[r2SCAN] Au15Ag20Mn (Pmm2, orthorhombic) (remark: the magnetic order is undecided): largest atomic magnetic moment = 4.35 μB, saturation magnetic polarisation Js = 0.00 T, absolute spin polarisation at the Fermi level = 0.00 %, energetic preference for ferromagnetism over the lowest-lying alternative ordering = -3 meV per magnetic atom
[r2SCAN] Al4Mg8Ba (I4/mmm, tetragonal), B interstitial: binding energy of a single interstitial B atom = -1.41 eV, effective volume of one added boron atom = 6.9 Å³, change in the cell's net magnetic moment due to a single boron interstitial = 0.00 μB
[optB86b-vdW] Ge2SiAs3 (C2/m, monoclinic): net magnetic moment μ = 0.0 Bohr magnetons per atom
[r2SCAN] HfUN2 (I4_1/amd, tetragonal) (remark: the magnetic order is undecided): largest atomic magnetic moment = 1.32 μB, saturation magnetic polarisation Js = 0.39 T, absolute spin polarisation at the Fermi level = 7 %, energetic preference for ferromagnetism over the lowest-lying alternative ordering = 1 meV per magnetic atom
[r2SCAN] YPd2Cu2Ag (Imm2): calculated band gap = 0.0 eV
[r2SCAN] Sc3C4 (P4/mnc, tetragonal), Cl interstitial (remark: with one C atom pushed out of its site): effective volume of one added chlorine atom = 24.8 Å³
[r2SCAN] GaAl2Sb3 (Cc): shear modulus G = 33 GPa, Young's modulus = 83 GPa
[r2SCAN+U] low-temperature trivanadium pentoxide, neutral vanadium monovacancy, in the vanadium-rich limit: E_f = 4.2 eV
[r2SCAN+rVV10] (10-11) Sc2S surface (R-3m, rhombohedral): vacuum work function = 3.0 eV
[r2SCAN+D4] Ta5Se2 (I4/mmm): mass per unit volume = 13.27 g/cm³, decomposition energy (negative if stable) = 1 meV atom⁻¹, total density of states (TDOS) at EF = 0.62 per eV per atom
[r2SCAN+rVV10] P2S7 (P-1, triclinic): mass per unit volume = 2.22 g/cm³, decomposition energy (negative if stable) = -11 meV atom⁻¹, cohesive energy per atom = 3.36 eV per atom
[r2SCAN] Co8Sr8O23 (I4/mmm, tetragonal) (remark: the magnetic order is undecided): net magnetic moment μ = 0.5 Bohr magnetons per atom
[r2SCAN] Mo5B3 (I4/mcm), (102) surface: vacuum work function = 4.4 eV
[r2SCANh] Sn8MoO40S7 (C2, monoclinic): net magnetic moment μ = 0.0 Bohr magnetons per atom
[the study of doping limits (r2SCAN, against HSE06's band edges)] SnCu2SeS2 (Cmc2_1, orthorhombic): EC − EF at the n-type doping limit = -0.21 eV, EF − EV at the p-type doping limit = -0.45 eV, lower of the n-type and p-type doping limits = -0.45 eV
[r2SCAN] (111) In3Au4Cu16Tb surface (P-43m, cubic), slab: large: r²SCAN adsorption energy of H = -0.63 eV, r²SCAN adsorption energy of S = -1.74 eV, r2SCAN adsorption energy of H relative to that of S = 1.11 eV
[HSE06] TcGa20Sc11O48 (F222, orthorhombic): calculated band gap = 3.1 eV
[r2SCAN+rVV10] MnSb2Se4 (C2/m, monoclinic): volume = 26 Å3/atom
[r2SCAN] LaAgSi2 (Cmcm), neutral La vacancy, La-rich: E_f = 4.4 eV
[a hydrogen-like model (on r2SCAN's band mass)] Cu2HgSnSe3S (Cm), interstitial Be (remark: a hydrogen-like estimate): donor ionization energy = 0.01 eV, deepest defect energy level (above the VBM or below the CBM, whichever is closer) = 0.02 eV
[r2SCAN] Sr3WO6 (R-3), (11-20) surface (remark: may be polar): surface energy = 1.5 J/m²
[r2SCAN] ZnMg8Bi4O18 (P3, trigonal), nonmagnetic calculation: E_form = -2.0 eV per atom
[r2SCAN] Al20Cr2Pr (Fd-3m, cubic): volume = 16 Å3/atom [measured: volume 16.61 Å³/atom (298 K, diffraction)]
[PBEsol] Sc3S2 (R-3m): volume = 19 Å3/atom